formula & symmetry & system & observed & functional & remark & result \\
\hline
CoNiGeSi & Pmmm & - & - & MACE-MPA-0 (machine-learned potential) & - & bulk modulus B 176 GPa \\
trigonal Ti3Sr2BaO9 & P-3m1 & (0001) plane strained biaxially by -0.5% & - & r2SCAN & - & CBM effective mass 0.61 m_e \\
rhombohedral AlInSc3N5 & R3m & [1-100] axis strained uniaxially by +2% & - & PBE & - & hole eff. mass (directional harmonic avg.) 0.629 m_e; strain energy 4.005 meV/atom; σ (uniaxial, tension positive) 5.747 GPa \\
Li3SrGaTe4 & P-43m & - & - & PBE0 & - & theoretical lowest direct bandgap 2.197 eV \\
NaCuF2 & P4/mmm & - & - & PBE & - & lattice parameter a 3.305 Å; c-axis length 4.554 Å; volumetric mass density 4.156 g/cm³; nearest-neighbor distance averaged over all atoms 2.277 Å \\
WMo2ReS8 & P-6m2 & +3% uniaxial strain along [11-20], other dimensions held & - & GFN1-xTB (tight binding) & - & density of states N(E) averaged over approximately EF ± 0.4 eV 0.203 states/eV per atom; strain energy 6.820 meV/atom; σ (uniaxial, tension positive) 4.109 GPa \\
1T-RhTe2 & P-3m1 & (0001) plane strained biaxially by -1.2% & unstrained RhTe2 (Pa-3): volume 22.27 Å³/atom (diffraction) & PET-MAD-S 1.6 (machine-learned potential) & - & mean atomic volume 24.5 Å3/atom \\
cubic MnCsF3 & Pm-3m & using the CsCdF3 cell parameters & - & PBEsol & doubtful & longitudinal wave speed cL in a polycrystal 3.936 km s⁻¹ \\
L12 AgPt3 & Pm-3m & (110) plane strained biaxially by +1% & unstrained AgPt3 (Pm-3m): volume 14.83 Å³/atom (diffraction) & PBEsol & - & mean atomic volume 15.4 Å3/atom \\
rhombohedral Cu3AuO2 & R-3m & - & - & MACE-MPA-0 (machine-learned potential) & without LO-TO splitting & highest optical phonon frequency at Γ 557 1/cm \\
orthorhombic Ta3N5 & Imm2 & (001) plane strained biaxially by +1.5% & unstrained Ta3N5 (Ti3O5 type, C2/m): density 10.04 g/cm³ (calculated from lattice constants, electron diffraction) & r2SCAN & - & lattice parameter a 3.480 Å; b-axis length 10.79 Å; c-axis length 5.029 Å; volumetric mass density 10.78 g/cm³; nearest-neighbor distance averaged over all atoms 2.023 Å; shortest bond length from N to its first coordination sphere 1.992 Å \\
tetragonal HfZrN2 & P4/mmm & - & - & MACE-MPA-0 (machine-learned potential) & - & bulk modulus B 267 GPa \\